Zr3O5(SO4) (P-3): calculated and measured properties

Volume. Measurements give 13.59 Å³/atom (diffraction). Calculations give 13.53 Å³/atom with r2SCAN+rVV10 and 13.95 Å³/atom with r²SCAN.